Simulation summary

When MoWSe2Te2 (space group P-6m2, no. 187) is calculated with MACE-MPA-0+D3(BJ) (machine-learned potential), the elastic constant C44 is 18.80 GPa and the Poisson's ratio (Hill average) is 0.270.

When SnSi7C8 (space group P3m1) is calculated with SevenNet-l3i5 (machine-learned potential), the elastic constant C44 is 99.34 GPa, the Poisson's ratio (Hill average) is 0.259, the Vickers hardness (empirical estimate) is 17.53 GPa, the longitudinal speed of sound in a polycrystal is 9.676 km/s, the transverse speed of sound in a polycrystal is 5.517 km/s and the elastic Debye temperature is 816.1 K.

When W (space group Im-3m) is calculated with DFT-PBEsol, the elastic constant C44 is 151.6 GPa. Experiment gives it a C44 of 151 GPa (bcc, single crystal, 298 K).

We ran GFN1-xTB (tight binding) on InGa4As5 (space group R3m, no. 160) and found that its elastic constant C44 is 22.19 GPa.

We ran PET-OMat-S (machine-learned potential) on NiPtFe6 (space group P4/mmm, no. 123) (remark: doubtful: it relaxed to a cell whose proportions differ from the given one's by over 8%) and found that its elastic constant C44 is 96.09 GPa, its Poisson's ratio (Hill average) is 0.338, its longitudinal speed of sound in a polycrystal is 4.489 km/s, its transverse speed of sound in a polycrystal is 2.219 km/s and its elastic Debye temperature is 321.7 K.

When GeSi7C8 (space group P3m1) is calculated with MACE-MPA-0 (machine-learned potential), the elastic constant C44 is 125.9 GPa.

When Zn2Hg3S3Se2 (space group R3m, no. 160) is calculated with Stillinger-Weber (force field), the elastic constant C44 is 24.77 GPa, the Poisson's ratio (Hill average) is 0.327, the longitudinal speed of sound in a polycrystal is 3.984 km/s, the transverse speed of sound in a polycrystal is 2.019 km/s and the elastic Debye temperature is 232.9 K.

When Al2PAs (space group P3m1, no. 156) is calculated with PET-OMat-S+D3(BJ) (machine-learned potential), the elastic constant C44 is 34.94 GPa, the Poisson's ratio (Hill average) is 0.276, the Vickers hardness (empirical estimate) is 6.363 GPa, the longitudinal speed of sound in a polycrystal is 6.640 km/s, the transverse speed of sound in a polycrystal is 3.692 km/s and the elastic Debye temperature is 440.4 K.

When Cs2TeCl3Br3 (space group R3m, no. 160) is calculated with PET-OMAD-S+D3(BJ) (machine-learned potential), the elastic constant C44 is 7.60 GPa, the Poisson's ratio (Hill average) is 0.274, the longitudinal speed of sound in a polycrystal is 2.502 km/s, the transverse speed of sound in a polycrystal is 1.395 km/s and the elastic Debye temperature is 147.1 K.

When GaTlSSe (space group P4/mmm, no. 123) is calculated with PET-OMat-S (machine-learned potential), the elastic constant C44 is 16.88 GPa, the Poisson's ratio (Hill average) is 0.381, the longitudinal speed of sound in a polycrystal is 3.170 km/s, the transverse speed of sound in a polycrystal is 1.389 km/s and the elastic Debye temperature is 162.8 K.

We ran PET-OMAD-S (machine-learned potential) on BiSn5Cu3Au3 (space group P3m1, no. 156) and found that its elastic constant C44 is 32.18 GPa, its Poisson's ratio (Hill average) is 0.353, its longitudinal speed of sound in a polycrystal is 3.360 km/s, its transverse speed of sound in a polycrystal is 1.603 km/s and its elastic Debye temperature is 195.3 K.

When Zn4SeTe3 (space group P3m1, no. 156) is calculated with PET-OMAD-S (machine-learned potential), the elastic constant C44 is 20.03 GPa, the Poisson's ratio (Hill average) is 0.295, the longitudinal speed of sound in a polycrystal is 3.825 km/s, the transverse speed of sound in a polycrystal is 2.063 km/s and the elastic Debye temperature is 229.6 K.

We ran Stillinger-Weber (force field) on HgCdS2 (space group P-4m2, no. 115) and found that its elastic constant C44 is 37.44 GPa, its Poisson's ratio (Hill average) is 0.286, its longitudinal speed of sound in a polycrystal is 4.147 km/s, its transverse speed of sound in a polycrystal is 2.272 km/s and its elastic Debye temperature is 258.0 K.

We ran MACE-MPA-0 (machine-learned potential) on In3CuCo (space group P3m1, no. 156) and found that its elastic constant C44 is 38.16 GPa, its Poisson's ratio (Hill average) is 0.309, its longitudinal speed of sound in a polycrystal is 4.065 km/s, its transverse speed of sound in a polycrystal is 2.136 km/s and its elastic Debye temperature is 268.2 K.

We ran MACE-MPA-0 (machine-learned potential) on Zr4HfS10 (space group R-3m, no. 166) and found that its elastic constant C44 is 28.63 GPa, its Poisson's ratio (Hill average) is 0.221, its longitudinal speed of sound in a polycrystal is 5.629 km/s, its transverse speed of sound in a polycrystal is 3.370 km/s and its elastic Debye temperature is 419.9 K.

When Sc2O2Te (space group I4/mmm) is calculated with MACE-MPA-0 (machine-learned potential), the elastic constant C44 is 15.67 GPa, the Poisson's ratio (Hill average) is 0.301, the longitudinal speed of sound in a polycrystal is 5.142 km/s, the transverse speed of sound in a polycrystal is 2.745 km/s and the elastic Debye temperature is 359.9 K.

We ran PET-OMat-S (machine-learned potential) on Sc2AlGaO6 (space group R3) and found that its elastic constant C44 is 90.15 GPa, its Poisson's ratio (Hill average) is 0.301, its longitudinal speed of sound in a polycrystal is 8.304 km/s, its transverse speed of sound in a polycrystal is 4.427 km/s and its elastic Debye temperature is 669.3 K.

We ran PET-MAD-S 1.6 (machine-learned potential) on V2Ti3CN4 (space group R3m, no. 160) and found that its elastic constant C44 is 189.3 GPa.

We ran SevenNet-l3i5 (machine-learned potential) on VTa2N3 (space group R32, no. 155) and found that its elastic constant C44 is 115.4 GPa, its Poisson's ratio (Hill average) is 0.288, its longitudinal speed of sound in a polycrystal is 5.921 km/s, its transverse speed of sound in a polycrystal is 3.232 km/s and its elastic Debye temperature is 492.0 K.

When Ag2CuIn (space group P4/mmm) is calculated with MACE-MPA-0 (machine-learned potential), the elastic constant C44 is 27.41 GPa and the Poisson's ratio (Hill average) is 0.375.

When NbZrHfN3 (space group P3m1, no. 156) is calculated with PET-MAD-S 1.6 (machine-learned potential), the elastic constant C44 is 165.5 GPa, the Poisson's ratio (Hill average) is 0.282, the longitudinal speed of sound in a polycrystal is 6.202 km/s, the transverse speed of sound in a polycrystal is 3.418 km/s and the elastic Debye temperature is 501.5 K.

When In2AsSb (space group P-4m2, no. 115) is calculated with DFT-PBEsol, the elastic constant C44 is 29.74 GPa, the Poisson's ratio (Hill average) is 0.296, the Vickers hardness (empirical estimate) is 3.447 GPa, the longitudinal speed of sound in a polycrystal is 3.740 km/s, the transverse speed of sound in a polycrystal is 2.011 km/s and the elastic Debye temperature is 212.0 K.

When TiSiO4 (space group I41md, no. 109) is calculated with SevenNet-l3i5 (machine-learned potential), the elastic constant C44 is 139.9 GPa, the Poisson's ratio (Hill average) is 0.279, the longitudinal speed of sound in a polycrystal is 9.735 km/s, the transverse speed of sound in a polycrystal is 5.388 km/s and the elastic Debye temperature is 848.5 K.

We ran AM05 on rock salt TaC (space group Fm-3m, no. 225) and found that its elastic constant C44 is 184.0 GPa, its Poisson's ratio (Hill average) is 0.230, its longitudinal speed of sound in a polycrystal is 6.707 km/s, its transverse speed of sound in a polycrystal is 3.970 km/s and its elastic Debye temperature is 590.2 K. Measurements on it find a C44 of 153 GPa (B1, single crystal, ultrasonics), a Poisson's ratio of 0.24 (experiment of Brown et al. 1966) and a Debye temperature of 459 K (NaCl type, 298 K, diffraction, X-ray Debye-Waller factors).